monoclinic ordered Mg₀.₈₇₅Zn₀.₁₂₅O in P2/m, under biaxial strain of +1.5% in the (010) plane | GGA-PBE | V/N 9.9 Å³/atom
trigonal ZrWS₃Se in P3m1, ε_biax = +2.4% in the (0001) plane, all other strains zero | GFN1-xTB (tight binding) (remark: doubtful: it relaxed to a cell whose proportions differ from the given one's by over 8%) | D(E) averaged from about 0.2 eV below to about 0.2 eV above EF 0.204 states/eV per atom | strain-induced change in total energy 13.26 meV/atom | average in-plane normal stress (+ tensile, − compressive) 4.332 GPa
zinc-blende GeC in F-43m, +3% biaxial strain in the (001) plane, other dimensions held | GGA-PBEsol | me* 0.33 m0
trigonal Sc₂YN₃ in P-3m1 | GGA-PBEsol | ΔHf -1.98 eV/atom
Ti2TaC2Si in P63mc | LAK (remark: doubtful: it includes the strain energy of another functional's geometry) | ΔHf -0.77 eV/atom
orthorhombic BrF₃ in Cmc2₁, +2% [001] uniaxial strain | PBEsol+D3 | me* 1.64 m0
orthorhombic ordered Sn₀.₅Si₁.₅GeC in Pmm2 | GGA-PBE (remark: doubtful: it includes the strain energy of another functional's geometry) | ΔHf 0.42 eV/atom
trigonal ordered Ga₀.₅Al₀.₅Sb in P3m1, under biaxial strain of -4.5% in the (11-20) plane | PET-OMat-S (machine-learned potential) | V/N 28.5 Å³/atom
rhombohedral PtRh in R-3m | GGA-PBE | V/N 14.9 Å³/atom
monoclinic VNi₃Na₂O₈ in Pc | PBE+U | unit cell dimension a 5.848 Å | lattice parameter b 4.991 Å | c lattice constant 12.62 Å | lattice parameter β (conventional cell) 115.6 deg
monoclinic Sn₂CoCr in P2/m | r²SCAN (remark: doubtful: it includes the strain energy of another functional's geometry) | ΔHf 0.08 eV/atom
trigonal ordered Sn₀.₃₇₅Ge₀.₃₇₅Si₀.₂₅ in P3m1, under biaxial strain of -1% in the (11-20) plane | r²SCAN | D(E) averaged from about 0.2 eV below to about 0.2 eV above EF 0.040 states/eV per atom
cubic SnPbSr₂O₆ in Fm-3m | rVV10 | calculated band gap 0.00 eV
trigonal Ge₅Si in P-3m1 | PET-OMAD-S (machine-learned potential) | V/N 22.2 Å³/atom
orthorhombic Ni₂NbZrSi₄ in Pmmm | PET-OMat-S (machine-learned potential) | V/N 14.4 Å³/atom
monoclinic Hg₇SeSTe₅ in Cm, under biaxial strain of +0.75% in the (001) plane | DFT-LDA | unit cell dimension a 19.48 Å | lattice parameter b 4.509 Å | c lattice constant 10.88 Å | density 8.073 g/cm^3 | average nearest-neighbor distance 2.691 Å | shortest center-to-vertex distance in the Te coordination polyhedron 2.770 Å
tetragonal AlYN₂ in P4/mmm | GGA-PBEsol | hole effective mass mh* harmonically averaged over directions 0.180 m0
cubic Ir₃Si in Pm-3m, at the lattice parameters of Ni₃Si | DFT-LDA | D(E) averaged from about 0.2 eV below to about 0.2 eV above EF 0.687 states/eV per atom
RuO2 in Pa-3 | MACE-MPA-0 (machine-learned potential) | modulus of rigidity (Hill average) 115.3 GPa | Young's modulus (Voigt–Reuss–Hill average) 304.7 GPa | second-order elastic constant C11 448.6 GPa | second-order elastic constant C12 202.8 GPa | second-order elastic constant C44 110.5 GPa | Poisson's ratio νH in the Hill approximation 0.322; vs experimental value: C44 = 144 GPa (Brillouin scattering)
monoclinic TiSiO₄ in P2₁ | optB86b-vdW | calculated band gap 3.58 eV
ordered Sn₀.₅Ge₀.₅Sb₂Te₄, 2D sheet, -1% uniaxial strain along the shortest lattice vector | rev-vdW-DF2 | electron affinity χ 4.20 eV
SnSSe, 2D sheet | GGA-PBE | me* 0.35 m0
monoclinic ordered Sc₀.₂₅Ga₀.₂₅Al₀.₅N in Pm, ε_biax = +4.5% in the (010) plane, all other strains zero | HSE | calculated direct gap Eg,dir 3.904 eV
tetragonal RuZrSr₂O₆ in P4/mmm | GGA-PBEsol (remark: not the ground state; doubtful: a missing or small moment may come from starting with too little spin, or none) | net magnetization 0.08 Bohr magnetons per atom